Calculated properties

| Crystal | Symmetry | Case | measured | Theory | Result |
|---|---|---|---|---|---|
| Sc3SiVO9 | P63, hexagonal | - | - | DFT-r2SCAN | maximum spin magnetic moment on a single atom 0.000 μ_B |
| BaNiSe2 | R-3m, rhombohedral | (0001)-plane biaxial strain: +1% | - | DFT-PBEsol | maximum spin magnetic moment on a single atom 1.114 μ_B; E_strained − E_unstrained 1.229 meV atom⁻¹; average in-plane normal stress (+ tensile, − compressive) 0.870 GPa |
| W5Re12Mn12 | R3m, rhombohedral | - | - | DFT-PBE | maximum spin magnetic moment on a single atom 1.490 μ_B |
| hexagonal Gd2O2S | P-3m1 | - | ordered moment = 6.78 μB (powder, for Gd, 1.8 K, magnetisation plateau above 12 T) | DFT-PBEsol | maximum spin magnetic moment on a single atom 6.886 μ_B |